Hf2NbC3 (P-3m1), +1.6% uniaxial strain along [0001] / DFT-HSE06 / lowest zone-center optical phonon frequency (negative if imaginary) 115.8 cm⁻¹
WPtCuZn (F-43m) / PET-OMAD-S (machine-learned potential) / lowest zone-center optical phonon frequency (negative if imaginary) 110.9 cm⁻¹
NaAlS2 (R-3m) / vdW-DF2 / lowest zone-center optical phonon frequency (negative if imaginary) -94.55 cm⁻¹
rutile germanium oxide, +3% shear strain between [001] and [110] / SOGGA11 / lowest zone-center optical phonon frequency (negative if imaginary) 161.4 cm⁻¹ / mean high-frequency relative permittivity 4.123 / directionally averaged long-wavelength refractive index 2.031 [experiment: unstrained GeO2 (P42/mnm): electronic permittivity 4.1 (in the basal plane); unstrained GeO2 (tetragonal, rutile, P42/mnm): refractive index 2.05]
zinc monoxide (P3m1), -2.4% biaxial strain in the (0001) plane / DFT-r2SCAN / lowest zone-center optical phonon frequency (negative if imaginary) 52.67 cm⁻¹
PdAl2 (Fm-3m), +6.75% shear strain between [110] and [001] / DFT-r2SCAN / lowest zone-center optical phonon frequency (negative if imaginary) 229.4 cm⁻¹
YNbO4 (P2/c), +2.4% uniaxial strain along [100] / SOGGA / lowest zone-center optical phonon frequency (negative if imaginary) 145.2 cm⁻¹
SrCaO2 (P4/mmm) / DFT-HSE06 / lowest zone-center optical phonon frequency (negative if imaginary) 149.0 cm⁻¹
TiPdNiAl (F-43m) / DFT-PBEsol / lowest zone-center optical phonon frequency (negative if imaginary) 85.72 cm⁻¹
B2 CoFe (Pm-3m), -2.4% biaxial strain in the (110) plane / HISS / lowest zone-center optical phonon frequency (negative if imaginary) 281.6 cm⁻¹
Ti2PtAuIn2 (P-6m2) / MACE-MPA-0 (machine-learned potential) / lowest zone-center optical phonon frequency (negative if imaginary) 41.51 cm⁻¹
Ti6O (P-31m), +1.2% uniaxial strain along [0001] / PET-OMat-S (machine-learned potential) / lowest zone-center optical phonon frequency (negative if imaginary) 147.5 cm⁻¹
LiGaSe2 (I-42d) / PET-OMat-S+D3(BJ) (machine-learned potential) / lowest zone-center optical phonon frequency (negative if imaginary) 70.01 cm⁻¹
Si3C (C2/m) / DFT-PBEsol / lowest zone-center optical phonon frequency (negative if imaginary) -55.14 cm⁻¹
Hg5Se2Te3 (R3m) / DFT-PBEsol / lowest zone-center optical phonon frequency (negative if imaginary) 16.07 cm⁻¹
MgHgZnSe3 (P3m1) / PET-MAD-S 1.6 (machine-learned potential) / lowest zone-center optical phonon frequency (negative if imaginary) 31.73 cm⁻¹